In the lab, bulk CdZnSe2 (alloy, F-43m) shows a band gap of 2.1 eV (experimental value quoted from Adachi's 2009 compilation). HSE06@PBE predicts that the (11-20) surface of CdZnSe2 (R3m) (16.8 Å film) has a calculated min. direct gap of 1.942 eV.